How well do first-principles methods describe C34H22S4 (C2/m)?

Volume. Experiment gives 11.16 Å³/atom (150 K, diffraction). Calculations give 10.81 Å³/atom with r2SCAN+rVV10, 10.91 Å³/atom with rVV10 and 10.71 Å³/atom with r2SCAN+D3(BJ).